Calculated properties

With hybrid DFT (HSE06), we obtain for the (110) In₂RhIr surface (#225) (film 4.5 angstroms in thickness) a calculated band gap of 0.00 eV. Calculations on the (11-20) surface of LaTaSi3 (P63/mmc) (9.3 Å film) with DFT (r2SCAN) yield a surface energy σ of 1.73 J m⁻². Calculations on a copper-for-gold substitution (Cu_{Au}) in GaAu₂Zr (#225) (1 in every 16 substituted) with DFT (r2SCAN) yield a unit cell dimension a of 6.599 Å, a mean dopant–neighbour distance over the 8 closest atoms of 2.821 Å and a lattice volume change on a per-atom basis of -0.937 %. With DFT (r2SCAN), we obtain for Hg₂CdTe₃ (#119) a unit cell dimension a of 4.643 Å and a c-axis lattice parameter of 19.73 Å. With hybrid DFT (HSE06), we obtain for the (100) surface of Pb4SnSSe4 (I4/m) (4.8 Å film) a VBM depth below vacuum of 4.67 eV. With AM05, we obtain for a neutral Ir vacancy (next to 12 Ir) in RuIr3 (P4/mmm) (32-atom cell) a DOS within ~0.4 eV of E_F of 0.948 states/eV per atom. Calculations on a molybdenum-for-vanadium substitution (Mo_{V}) in VNb₂Hf₂C₅ (#160) (1 in every 4 substituted) with DFT (PBEsol) yield a DOS within ~0.4 eV of E_F of 0.317 states/eV per atom. Calculations on the (112̄0) PtMnBaO₆ surface (#149) (film 10.2 angstroms in thickness) with DFT (PBEsol) yield a total magnetic moment per atom of 0.11 μB/atom. With hybrid DFT (HSE06), we obtain for an antimony-for-niobium substitution (Sb_{Nb}) in NbZr₅CN₅ (#123) (1 in every 4 substituted) a substitutional energy of 5.61 eV. Calculations on GaCoFeCr (#216) with DFT (PBEsol) yield a unit cell dimension a of 5.632 Å, a crystal density of 8.793 g/cm3, an average nearest-neighbour interatomic distance of 2.439 Å and a minimum interatomic distance of 2.439 Å. Experiment gives it a = 5.79 Å (polycrystal, 295 K, X-ray diffraction). Calculations on the (112̄0) HgZrS₂ surface (#166) (film 3.6 angstroms in thickness) with DFT (r2SCAN) yield a conduction band minimum below the vacuum level of 4.67 eV. With r2SCAN+rVV10, we obtain for Y₂GeCl₂ (#164) an E_form of -1.98 eV/atom. With WC, we obtain for a nitrogen-for-oxygen substitution (N_{O}) (site 1 of 2) in ScGe₂TaO₈ (#119) (1 in every 32 substituted) a total magnetization of the cell of 1 μB and a largest single-site spin moment (m_max) of 0.796 μB. Calculations on the (010) RbGeF₂Cl surface (#11) (film 18.0 angstroms in thickness) with DFT (r2SCAN) yield a calculated band gap of 3.94 eV. With DFT (r2SCAN), we obtain for a gold-for-mercury substitution (Au_{Hg}) (7-fold site) in HgCs (#2) (1 in every 16 substituted) a unit cell dimension a of 7.269 Å, a unit-cell parameter b of 7.535 Å, a c-axis lattice parameter of 7.658 Å, a mean dopant–neighbour distance over the 2 closest atoms of 2.928 Å and a lattice volume change on a per-atom basis of -1.640 %. With DFT (PBEsol), we obtain for the (100) AlLa₂Si surface (#11) (film 5.8 angstroms in thickness) a surface energy σ of 1.10 J m⁻². Calculations on a phosphorus-for-oxygen substitution (P_{O}) (site 2 of 8) in ivsite (Na₃HS₂O₈) (1 in every 32 substituted) with hybrid DFT (HSE06) yield a calculated max. energy gap near E_F of 2.734 eV, a calculated E_LUMO − E_HOMO of 2.734 eV and a total magnetization of the cell of 1 μB. Calculations on a sulfur-for-tellurium substitution (S_{Te}) in hexagonal cadmium telluride (1 in every 18 substituted) with hybrid DFT (HSE06) yield a substitutional energy of -0.15 eV. Calculations on Pb₃Ca₅ (#193) with hybrid DFT (HSE06) yield a DOS within ~0.4 eV of E_F of 0.512 states/eV per atom. Calculations on a (11-20) film of TiAuAl (about 9 Å thick, with Cd for the outermost Al) with hybrid DFT (HSE06) yield a DOS within ~0.2 eV of E_F of 0.780 states/eV per atom. Calculations on a manganese-for-zinc substitution (Mn_{Zn}) in ZnCu₆O₈ (#225) (1 in every 4 substituted) with r2SCAN+rVV10 (remark: doubtful) yield a total magnetization of the cell of 6.299 μB. With DFT (PBEsol), we obtain for a palladium-for-nickel substitution (Pd_{Ni}) in NiMg₃O₄ (#221) (1 in every 8 substituted) a calculated max. energy gap near E_F of 0.298 eV and a calculated E_LUMO − E_HOMO of 0.298 eV. Calculations on YbNi4Cd (F-43m) with OFR2 (remark: 4f moments left out) yield a DOS within ~0.4 eV of E_F of 1.051 states/eV per atom and a largest single-site spin moment (m_max) of 0.182 μB. Calculations on a silicon-for-aluminum substitution (Si_{Al}) (site 2 of 2) in Al₃InAs₄ (#25) (1 in every 12 substituted) with DFT (PBEsol) yield a calculated max. energy gap near E_F of 0.977 eV and a calculated E_LUMO − E_HOMO of 0.000 eV. With optB88-vdW, we obtain for PdCsF₆ (#166) a DOS within ~0.4 eV of E_F of 0.979 states/eV per atom. With r2SCAN+SOC, we obtain for a bismuth-for-germanium substitution (Bi_{Ge}) (next to 1 Ge, 2 Ir and 1 Rh) in RhIrCa₂Ge₄ (#38) (1 in every 16 substituted) a DOS within ~0.4 eV of E_F of 0.403 states/eV per atom. Calculations on neutral antisite aluminum on the scandium sublattice (Al_{Sc}) in Al₆TiSc (#123) (32-atom supercell) with HSE12s yield a DOS within ~0.4 eV of E_F of 0.352 states/eV per atom. With hybrid DFT (HSE06), we obtain for a tantalum-for-bismuth substitution (Ta_{Bi}) in rhombohedral AlBiO₃ (1 in every 8 substituted) a calculated max. energy gap near E_F of 3.314 eV, a calculated E_LUMO − E_HOMO of 0.503 eV, a total magnetization of the cell of 2 μB and a largest single-site spin moment (m_max) of 1.359 μB. Calculations on AlB₂As₃ (#119) with DFT (r2SCAN) yield a calculated E_g^dir of 0.943 eV. With MACE-MPA-0 (machine-learned potential), we obtain for Ag₅Cu₃Pd (#44) an E_form of 0.04 eV/atom. Calculations on the (110) ZrSc₄ surface (#87) (film 10.1 angstroms in thickness) with r2SCAN+SOC yield a work function Φ of 2.96 eV. Calculations on the (101̄0) facet of dihafnium silicide (Hf₂Si) (#189) (film 6.3 angstroms in thickness) with v2-sregTM yield a calculated band gap of 0.00 eV.